DFT results

When ordered ZnSe0.5Te0.5 [#156] is calculated with r2SCAN (remark: without LO-TO splitting), the highest-frequency Γ mode without LO–TO splitting is 225 cm^-1.

We ran CHGNet 0.3.0 (machine-learned potential) on CdNb2O6 [C2/m] (remark: without LO-TO splitting) and found that its highest-frequency Γ mode without LO–TO splitting is 828 cm^-1.

When Mg3Cu3S4Te2 [#156] (pressurized to 1 GPa) is calculated with r2SCAN (remark: without LO-TO splitting), the highest-frequency Γ mode without LO–TO splitting is 408 cm^-1.

We ran PET-MAD-S 1.6 (machine-learned potential) on ilmenite-type ZnSnO3 (uniaxial ε_[0001] = +3.6%, ε⊥ = 0) (remark: without LO-TO splitting) and found that its highest-frequency Γ mode without LO–TO splitting is 604 cm^-1.

When Cu2ZrAs2 [P-3m1] is calculated with PET-OMAD-S (machine-learned potential) (remark: without LO-TO splitting), the highest-frequency Γ mode without LO–TO splitting is 246 cm^-1.

When YCo4Ga [#216] (-2% axial strain in the [001] direction) is calculated with r2SCAN (remark: without LO-TO splitting), the highest-frequency Γ mode without LO–TO splitting is 290 cm^-1.

We ran HSE06 on Cs2SnCl4Br2 [#139] (remark: without LO-TO splitting) and found that its highest-frequency Γ mode without LO–TO splitting is 293 cm^-1.

We ran r2SCAN on GeTa3C3Sn [#38] (remark: without LO-TO splitting) and found that its highest-frequency Γ mode without LO–TO splitting is 642 cm^-1.

We ran LDA on MgHgS2 [R-3m] (remark: without LO-TO splitting) and found that its highest-frequency Γ mode without LO–TO splitting is 414 cm^-1.

We ran PBEsol on NbW2Pt3 [P4/mmm] (remark: without LO-TO splitting) and found that its highest-frequency Γ mode without LO–TO splitting is 210 cm^-1.

When GaAl2BP4 [Pm] is calculated with r2SCAN (remark: without LO-TO splitting), the highest-frequency Γ mode without LO–TO splitting is 652 cm^-1.

We ran PBEsol on inverse Heusler Mn2RuSn [F-43m] (-1.5% biaxial strain in the (111) plane) (remark: doubtful; without LO-TO splitting) and found that its highest-frequency Γ mode without LO–TO splitting is 260 cm^-1.

We ran PBEsol on WSiO4 [I41md] (remark: without LO-TO splitting) and found that its highest-frequency Γ mode without LO–TO splitting is 910 cm^-1.

We ran HSE06+D3(BJ) on H2SO4 [#15] (pressurized to 1.5 GPa) (remark: without LO-TO splitting) and found that its highest-frequency Γ mode without LO–TO splitting is 3145 cm^-1.

When Ba3HfZrTiO9 [P3m1] (-1% biaxial strain in the (0001) plane) is calculated with PBEsol (remark: without LO-TO splitting), the highest-frequency Γ mode without LO–TO splitting is 803 cm^-1.

When zircon-type LuVO4 [I41/amd] is calculated with r2SCAN (remark: without LO-TO splitting), the highest-frequency Γ mode without LO–TO splitting is 922 cm^-1. Experimentally, it has a highest zone-centre phonon of 900 cm⁻¹ (single crystal, polarized micro-Raman spectroscopy).